DFT results

- tetragonal Ba2YAg3Bi4 (space group P-4m2), neutral silver vacancy defect (5-fold site), 30-atom supercell: HSE03 density of states within about 0.4 eV of the Fermi energy 0.328 states/eV per atom
- tetragonal Sr8Ag (100) (space group I4/mmm), 13.7 Å thick: r2SCAN meta-GGA surface formation energy 0.34 J/m^2
- D022 NbAl3 (space group I4/mmm), Fe substituting for Al (site 2 of 2), 1 in 27: HSE12 density of states within about 0.4 eV of the Fermi energy 0.135 states/eV per atom, spin polarization ratio near the Fermi energy -4.47 %, M_tot per cell 4.79 μ_B, maximum local spin moment 3.523 μ_B
- HgBi2 (space group P-3m1), (10-10) surface, 3.9 Å film: rVV10 density of states within about 0.2 eV of the Fermi energy 0.490 states/eV per atom
- K2NiF4-type K2CoF4 (001) (space group I4/mmm), 6.5 Å thick: PBEsol+DMFT highest long-lived on-site d-electron moment in the paramagnetic (PM) phase 2.923 μ_B, instantaneous d-shell moment (maximum over sites) 2.936 μ_B
- tetragonal ReGaSi (110) (space group P4/nmm), 6.7 Å thick: HSE06 hybrid DFT calculated band gap 0.00 eV
- tetragonal BaPtAl6 (space group P4/mmm), neutral antisite aluminum on the platinum sublattice, 32-atom supercell: DFT (PBEsol) density of states within about 0.4 eV of the Fermi energy 0.264 states/eV per atom
- rhombohedral IrRh2In4 (space group R-3m): MACE-MPA-0 (machine-learned potential) C44 42.77 GPa, VRH Poisson's ratio 0.309, polycrystalline longitudinal sound velocity 4.093 km s⁻¹, polycrystalline shear wave velocity 2.152 km s⁻¹, Debye temperature derived from elastic moduli 269.0 K
- tetragonal VW8 (100) (space group I4/mmm), 18.8 Å thick: r2SCAN meta-GGA nearest-neighbor distance averaged over all atoms 2.661 Å, film thickness t from the outermost nuclear positions 17.05 Å, shortest interatomic distance 2.519 Å
- trigonal In2AlNAs2 (space group P3m1): SG4 (remark: doubtful: it includes the strain energy of another functional's geometry) enthalpy of formation 0.01 eV per atom
- tetragonal Rb5AuO2Te (space group P4/mmm): OFR2 me* 0.95 mₑ
- NiCuF6 (space group R-3), (11-20) surface, 12.2 Å film: r²SCAN+rVV10 maximum local spin moment 2.079 μ_B
- cubic TiV4W (space group F-43m): DFT (PBEsol) density of states within about 0.4 eV of the Fermi energy 1.339 states/eV per atom
- cubic BaZrO3 (space group Pm-3m), Hf substituting for Ba, 1 in 8: HSE06 hybrid DFT (remark: doubtful: the moment doesn't fit the electron count, so bands are partly filled on this k-mesh) calculated largest energy gap near the Fermi level 3.679 eV, calculated energy gap between occupied and unoccupied states 0.000 eV, M_tot per cell 1 μ_B, maximum local spin moment 0.322 μ_B; vs experiment: undoped BaZrO3 (Pm-3m): band gap 4.93 eV (powder, diffuse reflectance)
- trigonal LiSrZnF6 (11-20) (space group P312), 10.3 Å thick: r2SCAN meta-GGA surface formation energy 0.48 J/m^2
- rhombohedral Sn2S3 (space group R-3): DFT-LDA (remark: doubtful: the gap is so narrow that the bands may be inverted) me* 0.28 mₑ
- monoclinic In5P2Sb3 (space group Cm), lead at the indium position (site 3 of 5), 1 of 15 replaced: PET-OMat-S (machine-learned potential) substitutional energy 0.76 eV
- tetragonal Sr2PtH4 (space group I4/mmm), silver at the platinum position, 1 of 5 replaced: HSE06 hybrid DFT (remark: doubtful: it includes the strain energy of another functional's geometry) substitutional energy 1.89 eV
- cubic ScRu2Bi (110) (space group Fm-3m), 4.5 Å thick: DFT (PBEsol) surface formation energy 1.47 J/m^2
- SrSbAsO6 (space group P312), neutral As interstitial, 27-atom cell, from the pure elements: HSE06 hybrid DFT (remark: doubtful: it includes the strain energy of another functional's geometry) defect formation energy 4.93 eV
- monoclinic SrRuPb2O6 (001) (space group P2_1/c), 12.4 Å thick: DFT (PBEsol) density of states within about 0.2 eV of the Fermi energy 0.362 states/eV per atom, spin polarization ratio near the Fermi energy -32.93 %, maximum local spin moment 1.126 μ_B
- tetragonal FePtCu2 (110) (space group P4mm), 9.5 Å thick: v2-sregTM magnetic moment per atom 0.81 μ_B/atom
- SnGeSe3 (space group P21/c), sheet, 2 layers: r²SCAN+rVV10 me* 1.09 mₑ
- monoclinic RhZn2Ga (010) (space group P2_1/m), 6.2 Å thick: DFT (PBEsol) calculated band gap 0.00 eV
- trigonal Ta2TiSiC4 (11-20) (space group P3m1), 8.2 Å thick: HISS (remark: doubtful: it includes the strain energy of another functional's geometry) surface formation energy 2.14 J/m^2
- orthorhombic Hf2ZrRu3Ge2Si (space group Amm2): r²SCAN+SOC enthalpy of formation -0.91 eV per atom
- monoclinic Ba6RhPd (space group C2/m), neutral barium vacancy defect (site 1 of 2), 32-atom supercell: r²SCAN+SOC density of states within about 0.4 eV of the Fermi energy 0.779 states/eV per atom
- trigonal MgAs2O6 (11-20) (space group P-31m), 9.6 Å thick: HSE06 hybrid DFT nearest-neighbor distance averaged over all atoms 1.801 Å, film thickness t from the outermost nuclear positions 8.999 Å, shortest interatomic distance 1.667 Å
- rhombohedral As2SSe2 (space group R-3m): r²SCAN+D3(BJ) me* 0.15 mₑ
- Mo2Cr2CN3 (space group P3m1), V substituting for Cr (site 1 of 2), 25% V: DFT-LDA density of states within about 0.4 eV of the Fermi energy 0.474 states/eV per atom
- orthorhombic NaCoF3 (110) (space group Cmcm), 8.5 Å thick: DFT (PBEsol) (remark: doubtful: the cell isn't fully relaxed) CBM depth below vacuum 4.42 eV
- orthorhombic ZrNiB4 (110) (space group Cmmm), 11.2 Å thick: r2SCAN meta-GGA surface formation energy 3.19 J/m^2